First-principles data

Task: estimate the DFT-LDA result for Sc2AlN3 (P3m1, trigonal) (with the lattice vectors of Ga2AlN3).
Answer: calculated E_gap 2.36 eV

Q: What does GGA-PBE give for high-pressure hexagonal lithium carbonate?
A: The lowest zone-centre optic mode frequency (negative when imaginary) is 59.31 cm⁻¹.

Task: estimate the PBE+D3 result for Cu2GaAlO4 (P2/m, monoclinic) (pressurized to 5 GPa).
Answer: average volume per atom 10.4 Å³ per atom

Q: What does rev-vdW-DF2 give for γ-germanium telluride (Pnma, orthorhombic)?
A: The density is 6.152 g/cm³, the avg. NN distance rNN is 2.908 angstrom, the unit cell dimension a is 11.99 angstrom, the lattice parameter b is 4.228 angstrom, the c-axis lattice parameter is 4.263 angstrom and the mean distance d_avg of the 3 nearest atoms from the Te site is 2.920 angstrom.
When GeTe (R3m) is measured, the density is 6.2 g/cm³.

Task: estimate the r²SCAN result for yuanjiangite (AuSn).
Answer: formation energy per atom -0.15 eV atom⁻¹
Experiment gives AuSn (P63/mmc) a formation enthalpy of -30.5 kJ/mol (at 273 K, by metal solution calorimetry).

Q: What does GGA-PBEsol give for Ga7As6Sb (I-4m2, tetragonal) (+1.6% biaxial strain parallel to (001))?
A: The strain along the (001) plane normal is -1.476 %.

Task: estimate the GGA-PBE result for CsCl-type TiCu (initial structure: CsCl type).
Answer: average volume per atom 14.7 Å³ per atom
As measured, TiCu (P4/mmm) has a volume of 14.08 Å³/atom (diffraction).

Task: estimate the GGA-PBEsol result for Pb2TiSnO6 (I4mm) (+1% uniaxial strain along [100]).
Answer: c-axis lattice parameter 8.053 angstrom, density 8.656 g/cm³, avg. NN distance rNN 2.079 angstrom, shortest Ti–X distance (X in the first shell) 1.875 angstrom, distance from titanium to the furthest atom in its first coordination sphere 2.034 angstrom and average Poisson strain -0.294 %

Q: What does PBE0 give for Ge2Y2O5 (P-3m1)?
A: The calculated E_gap is 1.87 eV.

Task: estimate the rVV10 result for Sn3PtS8 (P-3m1, trigonal) (with the lattice vectors of Sn3PtSe8).
Answer: avg. NN distance rNN 2.640 angstrom and mean distance d_avg of the 3 nearest atoms from the S site 2.640 angstrom

Task: estimate the AM05 result for GeSi9C2 (Cm) (+3% biaxial strain in the (010) plane).
Answer: density of states N(E) averaged over approximately EF ± 0.4 eV 0.138 states/eV per atom

Q: What does DFT-LDA give for TiSiC2 (P3m1, trigonal) (uniaxial strain ∥ [11-20]: -2.4%)?
A: The calculated Eg (direct) is 0.719 eV.

Q: What does GGA-PBEsol give for ordered In0.8Ga0.2As (Imm2, orthorhombic) (with the lattice vectors of In4GaP5)?
A: The calculated E_gap is 0.25 eV.
Experimentally, In0.8Ga0.2As (alloy, zinc blende, F-43m) has a band gap of 0.51 eV (film, 300 K, photoluminescence).

Q: What does r²SCAN give for Li2O (lithium oxide) (Pn-3m, cubic)?
A: The average volume per atom is 11.9 Å³ per atom.
Experiment gives Li2O (Fm-3m) a volume of 8.18 Å³/atom (diffraction).

Task: estimate the LAK result for Cu3Au-type Ni3Pt (remark: doubtful).
Answer: average volume per atom 12.5 Å³ per atom

Q: What does GGA-PBEsol give for Co3Pd (P-3m1, trigonal)?
A: The unit cell dimension a is 2.560 angstrom, the c-axis lattice parameter is 32.68 angstrom, the density is 10.14 g/cm³, the avg. NN distance rNN is 2.474 angstrom, the shortest Co–X distance (X in the first shell) is 2.412 angstrom and the distance from cobalt to the furthest atom in its first coordination sphere is 2.619 angstrom.